Calculations on CrMn2SbO6 in R3 with r2SCAN+U+rVV10 yield a largest atomic moment of 4.16 μB, a magnetisation of 0.00 T and a lead of parallel spins over the best other order of -33 meV per magnetic atom. As measured, CrMn2SbO6 (P21/c) has an ordered moment of 4.8 μB (for Mn, 2 K, neutron powder diffraction).
With DFT (r2SCAN), we obtain for VZr36Ge17N18 in P-6m2 (remark: the magnetic order is undecided) a largest atomic moment of 2.18 μB, a magnetisation of 0.03 T, a size of the spin polarisation at Fermi level of 0.00 % and a lead of parallel spins over the best other order of 3 meV per magnetic atom.
Calculations on Hf3NbMn8 in P3m1 with DFT (r2SCAN) yield a largest atomic moment of 3.14 μB, a magnetisation of 0.00 T and a size of the spin polarisation at Fermi level of 0.00 %.
With DFT (r2SCAN), we obtain for Ru6MnTa5 in Immm a largest atomic moment of 3.99 μB, a magnetisation of 0.37 T, a size of the spin polarisation at Fermi level of 59 % and a lead of parallel spins over the best other order of 25 meV per magnetic atom.
Calculations on VMnLiO4 in Cmcm with r2SCAN+U yield a largest atomic moment of 4.19 μB, a magnetisation of 0.00 T and a lead of parallel spins over the best other order of -10 meV per magnetic atom.
With DFT (r2SCAN), we obtain for Mn4Sc4Si7 in I4/mmm a largest atomic moment of 2.35 μB, a magnetisation of 0.00 T, a size of the spin polarisation at Fermi level of 0.00 % and a lead of parallel spins over the best other order of -50 meV per magnetic atom.
With DFT (r2SCAN), we obtain for Pt5Fe11 in P4/mmm a largest atomic moment of 3.17 μB, a magnetisation of 1.93 T, a size of the spin polarisation at Fermi level of 65 % and a lead of parallel spins over the best other order of 53 meV per magnetic atom.
Calculations on IrNiLa2O6 in P21/c with r2SCAN+U yield a largest atomic moment of 1.66 μB, a magnetisation of 0.09 T and a lead of parallel spins over the best other order of -8 meV per magnetic atom.
Calculations on Ga4MnO8 in C2/m with DFT (r2SCAN) (remark: the magnetic order is undecided) yield a largest atomic moment of 2.50 μB, a magnetisation of 0.25 T and a lead of parallel spins over the best other order of 0.0 meV per magnetic atom.
Calculations on Mg2FeIr5B2 in P4/mbm with DFT (r2SCAN) yield a largest atomic moment of 3.26 μB, a magnetisation of 0.00 T, a size of the spin polarisation at Fermi level of 0.00 % and a lead of parallel spins over the best other order of -26 meV per magnetic atom.
Calculations on La4Ru in Pbcm with DFT (r2SCAN) yield a largest atomic moment of 0.37 μB, a magnetisation of 0.00 T, a size of the spin polarisation at Fermi level of 0.00 % and a lead of parallel spins over the best other order of -4 meV per magnetic atom.
With r2SCAN+rVV10, we obtain for La5Ge2C2 in Pbam a largest atomic moment of 0.15 μB, a magnetisation of 0.00 T, a size of the spin polarisation at Fermi level of 0.00 % and a lead of parallel spins over the best other order of -8 meV per magnetic atom.
Calculations on Mn3Cu2O8 in C2/m with r2SCAN+U yield a largest atomic moment of 2.62 μB, a magnetisation of 0.62 T and a lead of parallel spins over the best other order of -28 meV per magnetic atom.
With DFT (r2SCAN), we obtain for CoZrSi in Pnma (remark: the magnetic order is undecided) a largest atomic moment of 0.84 μB, a magnetisation of 0.21 T, a size of the spin polarisation at Fermi level of 15 % and a lead of parallel spins over the best other order of 1 meV per magnetic atom.
Calculations on Pd2CsF5 in Imma with DFT (r2SCAN) yield a largest atomic moment of 1.35 μB, a magnetisation of 0.00 T and a lead of parallel spins over the best other order of -26 meV per magnetic atom.
With r2SCAN+U, we obtain for Mg3MnO4 in C2/m a largest atomic moment of 4.22 μB, a magnetisation of 0.00 T and a lead of parallel spins over the best other order of -26 meV per magnetic atom.